First-principles data

La2AlCd (P4/mmm) was studied in r2SCAN+D4, where its density of states within about 0.2 eV of the Fermi energy equals 0.673 states/eV per atom and its mean Fermi velocity ⟨vF⟩ equals 3.261 10⁵ m/s.
Within DFT (r2SCAN), HfZrMoRh (P4mm, no. 99) (pressurized to 9 GPa) is found to have a density of states within about 0.2 eV of the Fermi energy of 0.771 states/eV per atom and a mean Fermi velocity ⟨vF⟩ of 3.527 10⁵ m/s.
NbPt2S3Se3 (Cm, no. 8) was studied in rVV10, where its density of states within about 0.2 eV of the Fermi energy equals 0.412 states/eV per atom, its GH equals 23.34 GPa, its VRH Young's modulus equals 59.44 GPa and its Poisson's ratio from the Hill-averaged bulk and shear moduli equals 0.273.
Within SG4, Zr4Cu (I4/mmm, no. 139) (using the Zr4Ag cell parameters) is found to have a density of states within about 0.2 eV of the Fermi energy of 0.932 states/eV per atom.
HfTaCu (P4/nmm, no. 129) was studied in revTPSS, where its density of states within about 0.2 eV of the Fermi energy equals 1.242 states/eV per atom.
Within HSE03, Mo2CSi (Imm2, no. 44) (remark: doubtful: the cells may differ in a second way, such as a distortion that only some of them made, so their differences needn't come from the stated change) is found to have a density of states within about 0.2 eV of the Fermi energy of 0.460 states/eV per atom and a mean Fermi velocity ⟨vF⟩ of 4.567 10⁵ m/s.
Within DFT (LDA), TaHfMo2P4 (Pmm2, no. 25) is found to have a density of states within about 0.2 eV of the Fermi energy of 0.347 states/eV per atom.
NbNi2 (P6/mmm, no. 191) (pressurized to 12 GPa) was studied in WC, where its density of states within about 0.2 eV of the Fermi energy equals 1.288 states/eV per atom and its mean Fermi velocity ⟨vF⟩ equals 3.321 10⁵ m/s.
Within DFT (r2SCAN), NiTi (P21/m, no. 11) (applied [100]–[010] shear of +1.2%) is found to have a density of states within about 0.2 eV of the Fermi energy of 0.503 states/eV per atom, a mean Fermi velocity ⟨vF⟩ of 2.686 10⁵ m/s, a ΔE vs. the undeformed cell of 0.573 meV per atom and a shear stress component of 1.117 GPa.
PdAuAgSn (I-4m2, no. 119) was studied in DFT (r2SCAN), where its density of states within about 0.2 eV of the Fermi energy equals 0.342 states/eV per atom and its mean Fermi velocity ⟨vF⟩ equals 10.04 10⁵ m/s.
Within hybrid DFT (HSE06), Ti3PtN (Pm-3m, no. 221) is found to have a density of states within about 0.2 eV of the Fermi energy of 0.274 states/eV per atom, a GH of 131.2 GPa, a VRH Young's modulus of 330.0 GPa, an elastic stiffness coefficient c11 of 448.0 GPa, an elastic stiffness coefficient c12 of 117.3 GPa and an elastic stiffness coefficient c44 of 112.3 GPa.
Within DFT (r2SCAN), SnAs (tin arsenide) (P63/mmc, no. 194) is found to have a density of states within about 0.2 eV of the Fermi energy of 0.244 states/eV per atom, a Drude plasma energy ħω_p averaged over directions of 5.731 eV, an ωp (basal plane) of 5.029 eV, a free-carrier plasma energy in the c direction of 6.926 eV, a ρ × λ (directional average) of 17.56 10⁻¹⁶ Ω m² and a (ρλ)_ab of 21.89 10⁻¹⁶ Ω m².
Mg3CuZn2 (P4/mmm, no. 123) was studied in DFT (PBEsol), where its density of states within about 0.2 eV of the Fermi energy equals 0.304 states/eV per atom, its Drude plasma energy ħω_p averaged over directions equals 8.333 eV, its ωp (basal plane) equals 8.291 eV, its free-carrier plasma energy in the c direction equals 8.417 eV, its ρ × λ (directional average) equals 8.771 10⁻¹⁶ Ω m² and its (ρλ)_ab equals 8.762 10⁻¹⁶ Ω m².
MgAuAl4 (C2/m) was studied in HISS+SOC, where its density of states within about 0.2 eV of the Fermi energy equals 0.272 states/eV per atom.
Within DFT (LDA), AgCdSn (I4mm, no. 107) is found to have a density of states within about 0.2 eV of the Fermi energy of 0.363 states/eV per atom.
PbSi4GeC4 (Cm, no. 8) was studied in DFT (LDA), where its density of states within about 0.2 eV of the Fermi energy equals 0.135 states/eV per atom.
Within DFT (LDA), MnHfN2 (P3m1, no. 156) is found to have a density of states within about 0.2 eV of the Fermi energy of 0.747 states/eV per atom and a mean Fermi velocity ⟨vF⟩ of 2.371 10⁵ m/s.
Within TASK, CuGaO2 (I-42d) is found to have a density of states within about 0.2 eV of the Fermi energy of 0.475 states/eV per atom.
Within DFT (PBEsol), B19 TiAu (Pmma, no. 51) (-3% (100) biaxial strain, out-of-plane dimension fixed) is found to have a density of states within about 0.2 eV of the Fermi energy of 0.952 states/eV per atom, a mean Fermi velocity ⟨vF⟩ of 3.310 10⁵ m/s, a spin polarisation near the Fermi level of 8.90 %, a largest local spin magnetic moment μ_spin of 0.310 μ_B, a ΔE vs. the undeformed cell of 36.90 meV per atom and an average in-plane normal stress (+ tensile, − compressive) of -13.27 GPa. When TiAu (Pmma) is measured, the ordered moment is 0.15 μB (for Ti, at 2 K, by neutron diffraction, on a polycrystal).
Within DFT (PBEsol), Sc2HfN (Immm, no. 71) (+1.2% (001) biaxial strain) is found to have a density of states within about 0.2 eV of the Fermi energy of 0.837 states/eV per atom, a mean Fermi velocity ⟨vF⟩ of 2.755 10⁵ m/s, a ΔE vs. the undeformed cell of 4.444 meV per atom and an average in-plane normal stress (+ tensile, − compressive) of 3.242 GPa.
BaPtZn2Ge (I4mm) was studied in MS0, where its density of states within about 0.2 eV of the Fermi energy equals 0.416 states/eV per atom.
TiNbC (R3m, no. 160) was studied in hybrid DFT (HSE06), where its density of states within about 0.2 eV of the Fermi energy equals 0.522 states/eV per atom and its mean Fermi velocity ⟨vF⟩ equals 4.675 10⁵ m/s.
Ti5AlC2 (P-6m2, no. 187) was studied in hybrid DFT (HSE06), where its density of states within about 0.2 eV of the Fermi energy equals 0.263 states/eV per atom.
NiSe2 (nickel diselenide) (P-3m1, no. 164) was studied in HSE06+D3(BJ), where its density of states within about 0.2 eV of the Fermi energy equals 0.339 states/eV per atom and its mean Fermi velocity ⟨vF⟩ equals 5.747 10⁵ m/s.